DFT results

At the GGA-PBE level, InCl3 (space group C2/m) shows an average volume per atom of 32.2 Å^3/atom.
According to revPBE, Na₂B₈O₁₃ (space group #14) (remark: it relaxed far from the starting structure) has a calculated energy gap of 5.53 eV.
In experiments on NaI (Fm-3m), the bulk modulus is 14.86 GPa (rock salt, single crystal, 295 K, isothermal, converted from adiabatic, ultrasonic pulse). At the BEEF-vdW level, rocksalt NaI shows a bulk modulus B of 16 GPa.
When NiSi (Pnma) is measured, a = 5.178, b = 3.331 Å (orthorhombic Pnma, Pnma setting, powder XRD, on the paper's own axes). According to r2SCAN+rVV10, orthorhombic NiSi (space group #62) has a unit-cell edge length a of 5.094 Å, a unit cell dimension b of 3.349 Å and a unit-cell parameter c of 5.541 Å.
Measurements on RbFeMo2O8 (P-3) find an ordered moment of 3.9 μB (for Fe). According to optB88-vdW, RbFeMo₂O₈ (space group #164) has a μ_spin(Fe) of 3.77 μB.
At the r2SCAN+D3 level, WB₄ (space group #194) shows an E_f of -0.26 eV/atom.
Experimentally, BP (F-43m) has an electronic permittivity of 8.6 (zincblende). According to GGA-PBEsol, zincblende BP has an optical permittivity ε_opt of 9.30.
In experiments on SrH2 (Pnma), the volume is 14.93 Å³/atom (293 K, diffraction). According to r2SCAN+D3, cotunnite-type SrH2 (space group Pnma) has an average volume per atom of 14.6 Å^3/atom.